Calculated properties

- MoWS2Se2 in P-6m2, +1% biaxial strain parallel to (0001): r²SCAN+D3(BJ) minimum optical phonon frequency ω_min at the Γ point (imaginary modes negative) 27.85 cm-1
- Ni2Ag2OF6 in Fd-3m: PBE+U formation energy per atom -1.8 eV atom⁻¹
- SnPbCa2O6 in P4/mmm: PBEsol V/N 14 Å³/atom
- Zn2CdMgO4 in C2, C2 site ordering: LDA formation energy per atom -1.7 eV atom⁻¹
- half-Heusler BiPtLa: revPBE theoretical bandgap 0.0 eV
- NiNaCs2F6 in Fm-3m: SevenNet-l3i5 (machine-learned potential) minimum optical phonon frequency ω_min at the Γ point (imaginary modes negative) 68.02 cm-1
- ordered In0.5Ga0.5P in P3m1, -1.5% biaxial strain parallel to (0001): MACE-MPA-0+D3(BJ) (machine-learned potential) V/N 23 Å³/atom
- SnHfSr2O6 in P4/mmm, pressurized to 6 GPa: PBEsol average electron effective mass 0.33 m0
- Pd2NdSi2 in I4/mmm, +1.6% biaxial strain parallel to (001): r2SCAN net spin moment 0.7 Bohr magnetons per atom
- Ti2AgLaO6 in P4/mmm: PBE (remark: doubtful) harmonic average of the effective mass of holes over crystal directions 1.506 m0
- GaSc2YN4 in I4/mmm: PBE0 theoretical E_g^dir 2.232 eV
- rutile IrO2, -0.75% biaxial strain parallel to (001): PBEsol density of electronic states g(E) within roughly 0.2 eV on either side of the Fermi level 0.468 states/eV per atom, energy difference ΔE with respect to the unstrained lattice 1.958 meV atom⁻¹, average in-plane normal stress (+ tensile, − compressive) -3.643 GPa
- Ta2YLaO8 in P2, +2.4% biaxial strain parallel to (001), zero out-of-plane strain: PBE (remark: doubtful: the k-points may have missed a band edge, or a crossing of bands) average electron effective mass 2.07 m0
- NiVSi in F-43m, +3% biaxial strain parallel to (111): PBEsol V/N 14 Å³/atom
- Ni3W2Si Laves phase, uniaxial strain ε = -0.5% along [0001]: r²SCAN+rVV10 density of electronic states g(E) within roughly 0.4 eV on either side of the Fermi level 0.849 states/eV per atom, energy difference ΔE with respect to the unstrained lattice 0.427 meV atom⁻¹, stress along the uniaxial loading direction (positive for tension) -2.386 GPa
- AlLaSrO4 in I4mm: LDA V/N 12 Å³/atom
- SnGe9 in Imm2: PBE+SOC (remark: doubtful: it includes the strain energy of another functional's geometry) formation energy per atom 0.0 eV atom⁻¹
- hexagonal MoTe2, -0.75% biaxial strain parallel to (0001): optB88-vdW V/N 26 Å³/atom [lab value: unstrained MoTe2 (P63/mmc): volume = 24.96 Å³/atom (diffraction)]
- NbP in I4_1md: PBEsol minimum optical phonon frequency ω_min at the Γ point (imaginary modes negative) 186.0 cm-1
- ZnCd2SeTe2 in P3m1, +1.5% biaxial strain parallel to (0001): PET-OMAD-S (machine-learned potential) energy difference ΔE with respect to the unstrained lattice 3.355 meV atom⁻¹, average in-plane normal stress (+ tensile, − compressive) 1.178 GPa
- Si4Ge3C in P-43m, +1.5% biaxial strain in the (001) plane: PBE (remark: doubtful: it includes the strain energy of another functional's geometry) energy difference ΔE with respect to the unstrained lattice -4.942 meV atom⁻¹
- MnCuO2 in P-1, pressurized to 4.5 GPa: MACE-MPA-0 (machine-learned potential) V/N 12 Å³/atom [lab value: MnCuO2 (C2/m) at ambient pressure: volume = 11.38 Å³/atom (diffraction)]
- ordered Zr0.5Ti0.5S2 in P-4m2, pressurized to 6 GPa: PBEsol a 4.202 Å, unit-cell parameter c 6.050 Å, calculated density 4.154 g/cc, mean nearest-neighbour distance 2.445 Å, shortest Ti–neighbor distance in the first coordination shell 2.410 Å, largest Ti–ligand distance in the first coordination shell 2.410 Å
- BiCu3S3 in R-3, +1.6% biaxial strain in the (0001) plane: PET-OMAD-S+D3(BJ) (machine-learned potential) V/N 17 Å³/atom [lab value: unstrained BiCu3S3 (P212121): volume = 19.26 Å³/atom (diffraction)]
- VSnSe4 in Pc: PBEsol V/N 22 Å³/atom
- NbTaO5 in Pm, +1.5% biaxial strain parallel to (001): HSE06@PBE theoretical bandgap 3.4 eV
- Ru2Ni in P-3m1: PBEsol V/N 13 Å³/atom
- BeLiSb in P6_3mc: HSE03 theoretical bandgap 1.2 eV
- ErSi2 in P6/mmm, uniaxial strain ε = +2% along [0001]: PBEsol net spin moment 0.7 Bohr magnetons per atom
- Mn3Y2Li2O10 in I4/mmm: PBE+U formation energy per atom -2.5 eV atom⁻¹
- beta-quartz SiO2, uniaxial strain ε = +0.5% along [0001]: r2SCAN theoretical E_g^dir 6.459 eV [lab value: unstrained SiO2 (P42/mnm): optical gap = 8.75 eV (single crystal, 290 K, optical absorption threshold)]
- ReTe2, 2D sheet, lattice fixed to that of WTe2: CHGNet 0.3.0 (machine-learned potential) (remark: without LO-TO splitting) highest optical phonon frequency at Γ 188 cm-1